We ran HSEsol on V2Si2O7 (Fd-3m) and found that its calculated band gap Eg is 3.47 eV. When BaZn2As2 (P-3m1) (-1% (0001) biaxial strain) is calculated with HSE06 hybrid DFT, the calculated band gap Eg is 0.76 eV. As measured, unstrained BaZn2As2 (tetragonal ThCr2Si2-type (beta), I4/mmm) has a band gap of 0.23 eV (ceramic, four-probe dc conductivity). When Ta6FeC3S6 (C2/m) is calculated with r2SCAN meta-GGA, the calculated band gap Eg is 0.00 eV. When Gd2S3-type Y2O3 (Pnma) (+0.8% biaxial strain in the (001) plane) is calculated with HSE06 hybrid DFT, the calculated band gap Eg is 4.28 eV. Experiment gives unstrained Y2O3 (Ia-3) an optical gap of 5.61 eV (polycrystal, Tauc analysis of the UV absorption edge). When C40H60N2O6 (P-1) is calculated with HSE06+D3(BJ), the calculated band gap Eg is 1.77 eV. Measurements on C40H60N2O6 (P-1) find an optical gap of 1.91 eV (film, optical absorption). We ran sX-LDA on Ag4SnSiS2Te4 (Cm) (+3.6% uniaxial strain along [010], other dimensions held) and found that its calculated band gap Eg is 0.57 eV. We ran HSE06+D3(BJ) on C14H16Cu2N8S4 (P-1) (at a pressure of 1.5 GPa) and found that its calculated band gap Eg is 2.12 eV. When C18H14O2Se2 (P-1) (+1.5% (001) biaxial strain) is calculated with r²SCAN50, the calculated band gap Eg is 3.76 eV.